Simulation summary

r2SCAN meta-GGA gives Hf4Ta4Ga3Si in P2 a density of 13.06 g/cm^3, a mean nearest-neighbour (NN) spacing of 2.676 Å, a lattice constant a of 5.147 Å, a b-axis length of 6.432 Å, a cell parameter along the c axis of 6.433 Å and a conventional unit cell angle β of 90.15 °.
HSE06 hybrid DFT predicts that Mg2Cd4TeSe5 in P1 has a density of 4.849 g/cm^3, a mean nearest-neighbour (NN) spacing of 2.619 Å, a lattice constant a of 7.526 Å, a b-axis length of 7.530 Å, a cell parameter along the c axis of 7.545 Å and a Te–neighbour distance averaged over the 4 closest atoms of 2.785 Å.
r2SCAN meta-GGA gives LaY3Ag4O4 in I4mm a density of 6.533 g/cm^3, a mean nearest-neighbour (NN) spacing of 2.451 Å, a lattice constant a of 5.506 Å, a cell parameter along the c axis of 15.11 Å, a La–neighbour distance averaged over the 4 closest atoms of 2.362 Å and an Y–neighbour distance averaged over the 4 closest atoms of 2.220 Å.
r2SCAN meta-GGA predicts that V3Mo2Sn in Cmmm has a density of 8.459 g/cm^3, a mean nearest-neighbour (NN) spacing of 2.647 Å, a lattice constant a of 4.367 Å, a b-axis length of 12.95 Å, a cell parameter along the c axis of 3.216 Å and a Mo–neighbour distance averaged over the 8 closest atoms of 2.680 Å.
DFT (PBEsol) gives KNaH2 in P4/mmm a density of 1.468 g/cm^3, a mean nearest-neighbour (NN) spacing of 2.624 Å, a K–neighbour distance averaged over the 6 closest atoms of 2.627 Å and a Na–neighbour distance averaged over the 6 closest atoms of 2.627 Å.
r2SCAN meta-GGA predicts that CoIr7Ge8 in R3 has a density of 14.41 g/cm^3, a mean nearest-neighbour (NN) spacing of 2.519 Å, a lattice constant a of 6.860 Å, a cell parameter along the c axis of 16.84 Å, a Co–neighbour distance averaged over the 13 closest atoms of 2.753 Å and an Ir–neighbour distance averaged over the 13 closest atoms of 2.797 Å.
rVV10 predicts that Pb3Se4 in C2/m has a density of 7.139 g/cm^3, a mean nearest-neighbour (NN) spacing of 2.904 Å and a Pb–neighbour distance averaged over the 6 closest atoms of 3.110 Å.
r2SCAN meta-GGA gives HfCo2Ni2Ga3 in P-4m2 a density of 10.23 g/cm^3, a mean nearest-neighbour (NN) spacing of 2.511 Å, a Co–neighbour distance averaged over the 14 closest atoms of 2.711 Å and a Ni–neighbour distance averaged over the 14 closest atoms of 2.711 Å.
r2SCAN meta-GGA predicts that Mg4In2AsPN8 in Pm has a density of 4.591 g/cm^3, a mean nearest-neighbour (NN) spacing of 1.860 Å, a lattice constant a of 5.280 Å, a b-axis length of 6.525 Å, a cell parameter along the c axis of 5.720 Å and a conventional unit cell angle β of 90.15 °.
r2SCAN meta-GGA predicts that Sn3Pb in I-42d has a density of 8.074 g/cm^3, a mean nearest-neighbour (NN) spacing of 3.049 Å, a lattice constant a of 8.456 Å, a cell parameter along the c axis of 6.482 Å, a Sn–neighbour distance averaged over the 6 closest atoms of 3.127 Å and a Pb–neighbour distance averaged over the 6 closest atoms of 3.213 Å.
r2SCAN+D3(BJ) predicts that HfZrTiS2Se4 in P-1 has a density of 5.514 g/cm^3, a mean nearest-neighbour (NN) spacing of 2.549 Å, a lattice constant a of 7.058 Å, a b-axis length of 7.059 Å, a cell parameter along the c axis of 9.685 Å and a Hf–neighbour distance averaged over the 6 closest atoms of 2.595 Å.
DFT (PBEsol) predicts that Ba2CaCdTi2Se8 in Pm has a density of 4.985 g/cm^3, a mean nearest-neighbour (NN) spacing of 2.541 Å, a lattice constant a of 6.538 Å, a b-axis length of 7.001 Å, a cell parameter along the c axis of 8.797 Å and a conventional unit cell angle β of 107.2 °.
r2SCAN meta-GGA predicts that Co4Ni3Pt3 in Cmmm has a density of 13.52 g/cm^3, a mean nearest-neighbour (NN) spacing of 2.551 Å, a lattice constant a of 3.667 Å, a b-axis length of 18.67 Å, a cell parameter along the c axis of 3.578 Å and a Pt–neighbour distance averaged over the 12 closest atoms of 2.599 Å.
HSE06 hybrid DFT predicts that ordered Mg0.4Cd0.6Se0.2S0.2Te0.6 in C2221 has a density of 4.679 g/cm^3, a mean nearest-neighbour (NN) spacing of 2.690 Å, a lattice constant a of 6.310 Å, a b-axis length of 31.36 Å, a cell parameter along the c axis of 6.309 Å and a Se–neighbour distance averaged over the 4 closest atoms of 2.687 Å.
r2SCAN meta-GGA predicts that ZrTa5Ir2 in P-4m2 has a density of 16.47 g/cm^3, a mean nearest-neighbour (NN) spacing of 2.657 Å, a lattice constant a of 5.184 Å, a cell parameter along the c axis of 5.179 Å, a Zr–neighbour distance averaged over the 14 closest atoms of 3.016 Å and a Ta–neighbour distance averaged over the 14 closest atoms of 3.010 Å.
r2SCAN meta-GGA gives FeRuPd6Ni4 in C2/m a density of 10.67 g/cm^3, a mean nearest-neighbour (NN) spacing of 2.617 Å, a lattice constant a of 7.624 Å, a b-axis length of 7.391 Å, a cell parameter along the c axis of 6.001 Å and a conventional unit cell angle β of 108.5 °.
r2SCAN meta-GGA gives ordered Pt3Si0.5Ge0.5 in I-42m a density of 17.57 g/cm^3, a mean nearest-neighbour (NN) spacing of 2.503 Å, a Ge–neighbour distance averaged over the 12 closest atoms of 2.789 Å and a Si–neighbour distance averaged over the 12 closest atoms of 2.782 Å.
r2SCAN meta-GGA predicts that Fe5Sb2As2 in Imm2 has a density of 7.626 g/cm^3, a mean nearest-neighbour (NN) spacing of 2.474 Å, a lattice constant a of 3.913 Å, a b-axis length of 10.50 Å, a cell parameter along the c axis of 7.126 Å and a Sb–neighbour distance averaged over the 7 closest atoms of 2.686 Å.
HSE06 hybrid DFT gives ordered Zn0.5Cd0.5SnO3 in R32 a density of 7.127 g/cm^3, a mean nearest-neighbour (NN) spacing of 2.026 Å, a lattice constant a of 5.430 Å, a cell parameter along the c axis of 13.99 Å, a Cd–neighbour distance averaged over the 3 closest atoms of 2.132 Å and a Zn–neighbour distance averaged over the 3 closest atoms of 1.976 Å.
HSE06 hybrid DFT predicts that ordered Cs0.5K0.5LiCdO2 in Cm has a density of 4.762 g/cm^3, a mean nearest-neighbour (NN) spacing of 2.209 Å, a lattice constant a of 11.51 Å, a b-axis length of 3.622 Å, a cell parameter along the c axis of 8.111 Å and a conventional unit cell angle β of 101.7 °.
DFT (PBEsol) gives TaNbMnRu3 in I4/mmm a density of 11.83 g/cm^3, a mean nearest-neighbour (NN) spacing of 2.659 Å, a lattice constant a of 4.431 Å, a cell parameter along the c axis of 18.08 Å, a Ta–neighbour distance averaged over the 14 closest atoms of 2.872 Å and a Nb–neighbour distance averaged over the 14 closest atoms of 2.872 Å.
HSE06 hybrid DFT gives Pb3STeSe in C2 a density of 7.885 g/cm^3, a mean nearest-neighbour (NN) spacing of 3.030 Å, a Se–neighbour distance averaged over the 6 closest atoms of 3.110 Å and a Te–neighbour distance averaged over the 6 closest atoms of 3.197 Å.
HSE06+D3 gives ordered Sc2Se1.5Te0.25S1.25 in P2/m a density of 3.890 g/cm^3, a mean nearest-neighbour (NN) spacing of 2.597 Å, a lattice constant a of 6.646 Å, a b-axis length of 3.828 Å, a cell parameter along the c axis of 18.95 Å and a conventional unit cell angle β of 96.82 °.
DFT (PBEsol) gives CsRbV2N4 in F-43m a density of 4.451 g/cm^3, a mean nearest-neighbour (NN) spacing of 2.194 Å, a lattice constant a of 8.250 Å, a Rb–neighbour distance averaged over the 20 closest atoms of 3.481 Å and a Cs–neighbour distance averaged over the 20 closest atoms of 3.481 Å.
r2SCAN meta-GGA gives Zr8Ga4B3C in R-3m a density of 6.239 g/cm^3, a mean nearest-neighbour (NN) spacing of 2.497 Å, a lattice constant a of 6.839 Å, a cell parameter along the c axis of 20.76 Å, a C–neighbour distance averaged over the 6 closest atoms of 2.347 Å and a B–neighbour distance averaged over the 6 closest atoms of 2.385 Å.
DFT (PBEsol) gives Mn2Pd3AgAu5 in Cm a density of 14.64 g/cm^3, a mean nearest-neighbour (NN) spacing of 2.774 Å, a lattice constant a of 8.906 Å, a b-axis length of 3.954 Å, a cell parameter along the c axis of 10.18 Å and a conventional unit cell angle β of 105.6 °.
r2SCAN meta-GGA predicts that Hf3Nb3Pd4Al6 in Amm2 has a density of 8.321 g/cm^3, a mean nearest-neighbour (NN) spacing of 2.759 Å, a lattice constant a of 6.044 Å, a b-axis length of 12.63 Å, a cell parameter along the c axis of 7.326 Å and a Hf–neighbour distance averaged over the 12 closest atoms of 2.907 Å.
r2SCAN meta-GGA predicts that Li3Ag4Au4 in Cm has a density of 11.36 g/cm^3, a mean nearest-neighbour (NN) spacing of 2.818 Å, a lattice constant a of 9.045 Å, a b-axis length of 4.064 Å, a cell parameter along the c axis of 10.20 Å and a conventional unit cell angle β of 104.7 °.
r2SCAN meta-GGA gives CsHg2TlTeSe3 in P1 a density of 6.148 g/cm^3, a mean nearest-neighbour (NN) spacing of 2.687 Å, a lattice constant a of 7.097 Å, a b-axis length of 7.336 Å, a cell parameter along the c axis of 7.380 Å and a Te–neighbour distance averaged over the 2 closest atoms of 2.755 Å.
HSE06+D3 predicts that Bi2In2Ga2Se9 in C2/m has a density of 6.446 g/cm^3, a mean nearest-neighbour (NN) spacing of 2.610 Å, a lattice constant a of 20.48 Å, a b-axis length of 3.945 Å, a cell parameter along the c axis of 9.909 Å and a conventional unit cell angle β of 105.4 °.
HSE06 hybrid DFT predicts that ordered CuIn0.5Ga0.5Se2 in I-4 has a density of 5.045 g/cm^3, a mean nearest-neighbour (NN) spacing of 2.339 Å, a lattice constant a of 5.687 Å, a cell parameter along the c axis of 12.77 Å, an In–neighbour distance averaged over the 4 closest atoms of 2.638 Å and a Ga–neighbour distance averaged over the 4 closest atoms of 2.453 Å.
When ZrGeO4 (I41/amd) is measured, a = 6.694, c = 6.265 Å (powder, X-ray diffraction). HSE06 hybrid DFT gives ZrGeO4 in I41/amd a density of 5.388 g/cm^3, a mean nearest-neighbour (NN) spacing of 1.803 Å, a lattice constant a of 6.700 Å and a cell parameter along the c axis of 6.257 Å.